Mg2Mn(PO4)2 (space group P21/c) / r2SCAN+U / volume 13 Å³ per atom [lab value: volume = 12.46 Å³/atom (diffraction)]
AgSiTeO<sub>6</sub> (space group No. 15), (110) surface, terminated by Si over 2 O (out of TeO<sub>2</sub>), O, O, Te (out of TeO<sub>2</sub>) and Ag<sub>2</sub>O<sub>4</sub> / r²SCAN / surface energy 1.2 J/m²
La5Mo2O12 (space group P1), (010) surface, ending in 2 La over 4 O, from the bulk band edges / HSE06 / electron affinity 0.6 eV
B20 cobalt monosilicide (space group No. 198), (100) surface, terminated by CoSi over CoSi / r²SCAN / work function 4.6 eV [lab value: CoSi (P213): work function = 4.87 eV (polycrystal)]